Crystal; Symmetry; System; observed; Theory; Remark; Result
MnCrAs2; Pmn2_1; +1% biaxial strain in the (100) plane; -; HSEsol; doubtful: it relaxed to a cell whose proportions differ from the given one's by over 8%; "density of states within about 0.2 eV of the Fermi energy 0.241 states/eV per atom; spin polarization near the Fermi level 80.09 %; largest local magnetic moment (spin contribution) 4.100 Bohr magnetons; E_strained − E_unstrained 1.704 meV per atom; mean biaxial stress (tension positive) 1.560 GPa"
CoMn4Ta5; P4/mmm; at 16 GPa; -; PBEsol; -; "density of states within about 0.2 eV of the Fermi energy 0.445 states/eV per atom; spin polarization near the Fermi level 13.71 %; largest local magnetic moment (spin contribution) 0.985 Bohr magnetons"
LaIr2SnSi; I4mm; on the lattice of LaIr2GeSi; -; r²SCAN; -; density of states within about 0.2 eV of the Fermi energy 0.338 states/eV per atom
ZnPdLa2Sb2O2; P-4m2; -; -; PBEsol; -; density of states within about 0.2 eV of the Fermi energy 0.277 states/eV per atom
Ni2Co3RuTa2; Cmmm; -; -; mBEEF; -; "density of states within about 0.2 eV of the Fermi energy 0.337 states/eV per atom; spin polarization near the Fermi level -70.87 %; largest local magnetic moment (spin contribution) 1.238 Bohr magnetons"
fcc Co; -; -3% uniaxial strain along [001]; Co (cubic close-packed (fcc), nanocrystalline, Fm-3m): ordered moment 1.8 μB (film, 21.6 nm, for Co, 300 K, SQUID magnetometry); WC; -; "density of states within about 0.2 eV of the Fermi energy 1.144 states/eV per atom; mean Fermi velocity ⟨vF⟩ 3.724 10⁵ m/s; spin polarization near the Fermi level -73.17 %; largest local magnetic moment (spin contribution) 1.673 Bohr magnetons"
Ru7Ni; P-6m2; -1.5% biaxial strain in the (10-10) plane, other dimensions held; -; LDA; -; density of states within about 0.2 eV of the Fermi energy 1.079 states/eV per atom
Ni2Mn3CoFe2; R3m; -; -; PBEsol; doubtful; "density of states within about 0.2 eV of the Fermi energy 1.284 states/eV per atom; spin polarization near the Fermi level -7.62 %; largest local magnetic moment (spin contribution) 1.427 Bohr magnetons"
Ta5AgIn4; P4/mmm; on the lattice of Hf5AgIn4; -; WC; -; density of states within about 0.2 eV of the Fermi energy 0.626 states/eV per atom
SnGeCSi5; P222; -3% uniaxial strain along [001]; -; r²SCAN; -; "density of states within about 0.2 eV of the Fermi energy 0.096 states/eV per atom; E_strained − E_unstrained 6.722 meV per atom; tension-positive uniaxial stress -3.646 GPa"
MoP2; C2/m; -; -; LDA; -; density of states within about 0.2 eV of the Fermi energy 0.218 states/eV per atom
ZnCrHf2; P4/mmm; on the lattice of Ti2CrZn; -; AM05; -; "density of states within about 0.2 eV of the Fermi energy 0.864 states/eV per atom; mean Fermi velocity ⟨vF⟩ 3.489 10⁵ m/s"
Pt4SiGe3; Pmm2; -; -; PBEsol; -; density of states within about 0.2 eV of the Fermi energy 0.838 states/eV per atom
Al2CuNi3; P3m1; +2.4% biaxial strain in the (11-20) plane, other dimensions held; -; r²SCAN; -; "density of states within about 0.2 eV of the Fermi energy 0.726 states/eV per atom; mean biaxial stress (tension positive) 8.308 GPa"
YCo2In; Pmma; -; -; EV93; -; "density of states within about 0.2 eV of the Fermi energy 1.083 states/eV per atom; spin polarization near the Fermi level -56.20 %; largest local magnetic moment (spin contribution) 1.676 Bohr magnetons"
Mg4NaBa3; P4/mmm; on the lattice of Ba3SrMg4; -; HSE06; -; density of states within about 0.2 eV of the Fermi energy 0.684 states/eV per atom